{"compound": "GeSb2Te4", "space_group": "I-4m2", "method": "rSCAN", "remark": "doubtful: it includes the strain energy of another functional's geometry", "formation energy per atom [eV per atom]": 0.0, "experiment": "GeSb2Te4 (layered tetradymite-like, R-3m): formation enthalpy -79.14 kJ/mol (298 K, silver-saturated, extrapolated from 455-505 K, EMF of galvanic cells)"}
{"compound": "ZnAlInO4", "space_group": "R3m", "method": "DFT (PBEsol)", "formation energy per atom [eV per atom]": -2.1}
{"compound": "Sn3Mn3SiO8", "space_group": "Cmc21", "method": "PBE+U", "formation energy per atom [eV per atom]": -1.9}
{"compound": "TaNbAs2", "space_group": "R-3m", "method": "optB86b-vdW", "remark": "doubtful: it includes the strain energy of another functional's geometry", "formation energy per atom [eV per atom]": -0.1}
{"compound": "Pb6SnSe7", "space_group": "I4/mmm", "method": "DFT (PBE)", "formation energy per atom [eV per atom]": -0.5}
{"compound": "Y4Sb2Te3", "space_group": "P-43m", "method": "r2SCAN+rVV10", "remark": "doubtful: it includes the strain energy of another functional's geometry", "formation energy per atom [eV per atom]": -0.9}
{"compound": "ZrHf4C2N3", "space_group": "Imm2", "method": "PBE+SOC", "remark": "doubtful: it includes the strain energy of another functional's geometry", "formation energy per atom [eV per atom]": -1.6}
{"compound": "2H-WSSe", "space_group": "P63mc", "method": "DFT-LDA", "remark": "doubtful: it includes the strain energy of another functional's geometry", "formation energy per atom [eV per atom]": -0.8}
{"compound": "TaSiC2", "space_group": "P3m1", "system": "P3m1 order with 12% unlike pairs", "method": "DFT (PBE)", "formation energy per atom [eV per atom]": -0.1}
{"compound": "MnDyCsSe3", "space_group": "Cmcm", "method": "DFT (PBE)", "formation energy per atom [eV per atom]": -1.6}
{"compound": "GeSnSe4", "space_group": "Imma", "method": "r2SCAN meta-GGA", "formation energy per atom [eV per atom]": -0.3}
{"compound": "PbSnSeTe", "system": "sheet", "method": "rev-vdW-DF2", "formation energy per atom [eV per atom]": -0.3}
{"compound": "Cu3Ba2YO7", "space_group": "Pmmm", "method": "DFT (PBEsol)", "formation energy per atom [eV per atom]": -1.9, "experiment": "formation enthalpy -2660 kJ/mol (solution calorimetry)"}
{"compound": "NbZr2N3", "space_group": "Immm", "method": "DFT (PBE)", "formation energy per atom [eV per atom]": -1.5}
{"compound": "Tl3I2Br", "space_group": "P-6m2", "method": "DFT (PBE)", "formation energy per atom [eV per atom]": -0.8}
{"compound": "CuCoSi2", "space_group": "Pmn21", "method": "DFT (PBE)", "formation energy per atom [eV per atom]": -0.2}